Simulation summary

At the PET-OMat-S (machine-learned potential) level, a freestanding sheet of MoSe2 (uniaxial strain of +1.2% in the sheet plane, transverse to the shortest primitive vector) shows a strain energy Es of 1.167 meV/atom and a uniaxial stress as force per unit width (positive for tension) of 1.029 N/m. According to rev-vdW-DF2, VSeTe (space group P-6m2, hexagonal) has a calculated bandgap energy of 0.00 eV. According to rev-vdW-DF2, IrOTe (space group P3m1, trigonal) has a formation enthalpy of -0.06 eV per atom. According to HSE06@PBE, CdSe (space group P6_3mc, hexagonal) (constrained to the CdS lattice) has a calculated bandgap energy of 1.80 eV. When unstrained CdSe (hexagonal, P63mc) is measured, the band gap is 1.7 eV. At the LDA level, Hg4Te3Se (space group P-43m, cubic) shows a K0 of 49 GPa. According to SevenNet-0 (machine-learned potential), MoAs (space group P6_3/mmc, hexagonal) has a V/N of 16.5 Å^3/atom. According to PBEsol, LiBiO2 (space group R-3m, rhombohedral) has a mh* (harmonic average over directions) of 1.139 m₀, a c11 of 148.8 GPa, a c12 of 73.96 GPa, a c13 of 38.72 GPa and a c33 of 97.38 GPa. At the PBE+SOC level, anduoite (RuAs2) (uniaxial strain ∥ [010]: +1.5%) shows a V/N of 17.3 Å^3/atom. Measurements on unstrained RuAs2 (Pnnm) find a volume of 16.61 Å³/atom (diffraction). At the SevenNet-l3i5 (machine-learned potential) level, HfZr2RuN2 (space group Amm2, orthorhombic) (remark: without LO-TO splitting) shows a top zone-centre optical mode of 552 cm-1. At the SevenNet-0 (machine-learned potential) level, KNbS3 (space group R3m, rhombohedral) (remark: without LO-TO splitting) shows a top zone-centre optical mode of 462 cm-1. According to LDA+U, CrAlO2Cl2 (space group Pmm2) (+1.5% uniaxial strain along [010]) (remark: doubtful) has an electron band mass of 1.18 m₀. According to optB88-vdW, 1T-TiSe2 (space group P-3m1) (at 1.5 GPa) (remark: without LO-TO splitting) has a top zone-centre optical mode of 294 cm-1. According to PBE, Pt2Si3 (space group P6_3/mmc, hexagonal) (-1.5% (0001) biaxial strain) has a density of states within about 0.2 eV of the Fermi energy of 0.305 states/eV per atom, a strain energy Es of 7.046 meV/atom and an average in-plane stress (σxx + σyy)/2 (tensile > 0) of -4.765 GPa. At the PBEsol level, Hg2Zn2S3Se (space group P3m1, trigonal) shows a mh* (harmonic average over directions) of 0.172 m₀. At the PBE level, MgCdSSe (space group P3m1, trigonal) (+2.4% (10-10) biaxial strain) (remark: doubtful) shows a static relative permittivity of 9.0. According to rigid-ion Morse (force field), Sc3AlO6 (space group Cm) (+1.6% uniaxial strain along [010], other dimensions held) has a strain energy Es of 2.609 meV/atom and an axial stress under uniaxial loading (tensile positive) of 4.494 GPa.